Simulation summary

According to DFT-r2SCAN, ScTe in P63/mmc has an a-axis length of 4.127 Å and a unit-cell parameter c of 13.78 Å. In experiments on it, a = 4.097, c = 13.602 Å (293 K, diffraction). According to DFT-r2SCAN, La2Ag3GaAl4 in P-4m2, No. 115 has an a-axis length of 4.420 Å and a unit-cell parameter c of 10.81 Å. According to DFT-r2SCAN, CaPt7Sb2P2 in I4/mmm, No. 139 has an a-axis length of 3.926 Å and a unit-cell parameter c of 29.39 Å. According to DFT-r2SCAN, Zn substituting for Cu in TiPt2Cu in P4/mmm (1 in 8) has an a-axis length of 3.247 Å, a unit-cell parameter c of 5.518 Å, a mean distance between the dopant and its 10 nearest neighbours of 2.695 Å and a relative variation of the volume per atom of 0.420 %. According to DFT-r2SCAN, perovskite-type LaRh3B has an a-axis length of 4.260 Å. As measured, it has a = 4.251 Å (powder). According to DFT-PBEsol, Pt substituting for Co (site 3 of 6) in Co6AgCu7 in Amm2 (8.33% Pt) has an a-axis length of 4.110 Å, a cell parameter along the b axis of 2.527 Å, a unit-cell parameter c of 31.17 Å, a mean distance between the dopant and its 12 nearest neighbours of 2.578 Å and a relative variation of the volume per atom of 1.850 %. At the DFT-r2SCAN level, RuRh7 in Fm-3m shows an a-axis length of 7.595 Å. According to r²SCAN+rVV10, a chlorine dopant on a sulfur site (Cl_S) (site 2 of 4) in Sn2WMoS8 in P-6m2, No. 187 (doped with 3.12% chlorine) has an a-axis length of 3.382 Å, a unit-cell parameter c of 24.58 Å, a mean distance between the dopant and its 3 nearest neighbours of 2.539 Å and a relative variation of the volume per atom of 0.437 %.